DFT results

Calculations on ZrNi4Ga in F-43m with PBEsol+DMFT yield a largest lasting moment of a d shell in the paramagnet of 0.079 μB and a largest instantaneous moment of a d shell of 1.024 μB.
With PET-OMat-S (machine-learned potential), we obtain for TaWMo2P4 in P3m1 an elastic constant C44 of 179.2 GPa, a Poisson's ratio (Hill average) of 0.232, a longitudinal speed of sound in a polycrystal of 6.454 km/s, a transverse speed of sound in a polycrystal of 3.814 km/s and an elastic Debye temperature of 511.6 K.
Calculations on the (10-11) surface plane of Co3Ni2 in R-3m (thickness t = 8.5 Å) with r2SCAN meta-GGA yield a surface energy of 2.63 J/m².
With BEEF-vdW, we obtain for S substituting for N (4-fold site) in Ba5TaN4F2 in Cm (1 in 12) (remark: doubtful: it includes the strain energy of another functional's geometry) a substitution energy of -0.64 eV.
Calculations on the (110) surface plane of Sc3CP in Cmcm (thickness t = 6.6 Å) with GGA-PBEsol yield a density of states within about 0.2 eV of the Fermi level of 1.076 states/eV per atom.
Calculations on a substitutional Sn impurity at the Bi site (Sn(Bi)) (site 2 of 2) in GeBi4Se7 in P-3m1 (1 in every 12 substituted) with N12 (remark: doubtful: it includes the strain energy of another functional's geometry) yield a substitution energy of 0.34 eV.
Calculations on a neutral vacant Se site (Va(Se)) (site 2 of 2) in Sc5BiSe4 in Immm (calculated in a cell of 30 atoms) with r²SCAN+SOC yield a density of states within about 0.4 eV of the Fermi level of 0.592 states/eV per atom.
With HSE06 hybrid DFT, we obtain for a substitutional Br impurity at the I site (Br(I)) in AgCu2I4 in I-4 (1 in every 20 substituted) a density of states within about 0.4 eV of the Fermi level of 0.640 states/eV per atom.
Calculations on the (110) surface plane of K3BAs2 in C2/c (thickness t = 19.0 Å) with HSE06 hybrid DFT yield a calculated band gap of 1.80 eV.
Calculations on the (111) surface of Sc6In2N in Fm-3m (20.6 Å film) with r2SCAN meta-GGA yield a work function of 3.91 eV.
Calculations on the (11-20) surface plane of PtNi2Cu3 in P-6m2 (thickness t = 3.9 Å) with HSE06 hybrid DFT yield a density of states within about 0.2 eV of the Fermi level of 0.287 states/eV per atom, a spin polarisation near the Fermi level of 0.64 % and a largest spin moment on one atom of 1.063 μB.
Calculations on a substitutional Li impurity at the Pd site (Li(Pd)) (4-fold site) in CePd2Al2 in Cmme (1 in every 12 substituted) with GGA-PBEsol yield a net spin moment of the cell of 3.497 μB and a largest spin moment on one atom of 0.446 μB.
With DFT-LDA, we obtain for a substitutional P impurity at the Se site (P(Se)) (next to 1 Ga and 3 Zn) in AgZn2GaSe4 in Pm (1 in every 16 substituted) (remark: doubtful: it includes the strain energy of another functional's geometry) a substitution energy of 0.80 eV.
With r2SCAN meta-GGA, we obtain for a substitutional Ag impurity at the Cu site (Ag(Cu)) in HfCu4Al in F-43m (1 in every 16 substituted) a density of states within about 0.4 eV of the Fermi level of 0.416 states/eV per atom.
Calculations on the (001) surface plane of ScIrAl2 in Cmcm (thickness t = 10.5 Å) with HSE06 hybrid DFT (remark: doubtful: it includes the strain energy of another functional's geometry) yield a surface energy of 1.70 J/m².
With GGA-PBEsol, we obtain for NaP in P212121 a volume of 21.1 Å³ per atom. Experiment gives it a volume of 21.60 Å³/atom (diffraction).
Calculations on a substitutional Sn impurity at the Sb site (Sn(Sb)) in In3AlP3Sb in Cm (1 in every 4 substituted) with HSE06 hybrid DFT yield a calculated widest gap near the Fermi level of 0.267 eV and a calculated gap between filled and empty levels of 0.000 eV.
With HSE06 hybrid DFT, we obtain for neutral In on the Ag site (In(Ag)) in Au2AgIn2Sn in P-4m2 (relative to the pure elements, supercell of 24 atoms) (remark: doubtful: it includes the strain energy of another functional's geometry) a defect formation energy of -0.86 eV.
Calculations on the (10-10) surface plane of Ti2SnO6 in P-31m (thickness t = 13.0 Å) with r2SCAN meta-GGA yield a surface energy of 1.86 J/m².
With r2SCAN meta-GGA, we obtain for ilmenite-type ZnGeO3 a volume of 9.9 Å³ per atom.
With sX-LDA, we obtain for a substitutional As impurity at the Ge site (As(Ge)) (site 1 of 3) in Ba2Mg3AlGe4 in P-4m2 (x_As = 25%) a density of states within about 0.4 eV of the Fermi level of 0.206 states/eV per atom.
Calculations on Au4In5Sn3 in I-42m with r2SCAN meta-GGA yield an energy of formation of -0.22 eV per atom.
Calculations on Ta substituting for Mo in CaMoO3 in Pnma (1 in 8) with r2SCAN meta-GGA yield a lattice constant a of 5.594 Å, a lattice constant b of 7.769 Å, a lattice constant c of 5.429 Å, a mean distance from the doped site to its 6 nearest neighbours of 1.983 Å and a change in volume per atom of 0.537 %.
Calculations on the (100) surface of CrMnAl in I4mm (5.7 Å film) with r2SCAN meta-GGA (remark: doubtful) yield a calculated band gap of 0.00 eV.